First-principles data

Crystal, Symmetry, System, Method, Remark, Result, measured
Y4Ir7Si6, Im-3m, -, r²SCAN, -, bulk modulus K 175 GPa, -
HfSb, Cmcm, -, vdW-DF3-opt2, -, formation energy -0.55 eV/atom, -
Tl2Ir2O7, Fd-3m, -, "Meep, on r²SCAN", -, wire-grid extinction ratio (ER) at λ = 365 nm 12.5 dB; TM transmittance of the wire-grid polarizer at 365 nm 68 %, -
usovite-type Ba2CaCoV2F14, -, -, r²SCAN+U, -, formation energy -3.57 eV/atom, -
CaPdGa, Pnma, -, r²SCAN, -, "r2SCAN resistivity of a square wire of width 8 nm at room temperature, including any spin-orbit correction 35.4 μΩ cm; Drude momentum relaxation time of electrons at room temperature in r2SCAN, with any spin-orbit coupling correction included 7.4 fs; r2SCAN Ziman electron-phonon resistivity at 77 K, SOC-corrected where applicable 7.21 μΩ cm; plasma energy ħω_p calculated with r2SCAN, including any SOC shift 4.30 eV; temperature coefficient of the phonon-limited resistivity at room temperature (r2SCAN, with any spin-orbit correction) 0.347 % per K; electrical resistivity anisotropy ratio (max/min) 2.37", -
rubidium lanthanum tungstate, C2/m, -, HSE06, -, cell volume per atom 14.7 Å3/atom, volume = 14.68 Å³/atom (diffraction)
Sc3AuO(130) slab, Imma, -, r²SCAN+rVV10, -, γ_surf 1.89 J m⁻², -
Ba2CePtO6, Fm-3m, -, r²SCAN, -, G-modulus 67 GPa; E 176 GPa, -
HfZn, Pm-3m, (211) surface, r²SCAN+rVV10, -, work function 3.97 eV, -
NaSrLaBr6, P3, -, HSE06, -, formation energy -2.14 eV/atom, -
Na5AsSe4Br2(120) slab, Amm2, -, r²SCAN+rVV10, perhaps lowered by a distortion, γ_surf 0.35 J m⁻², -
SrMnAsF(113) slab, P4/nmm, -, r²SCAN, may be polar, γ_surf 0.97 J m⁻², -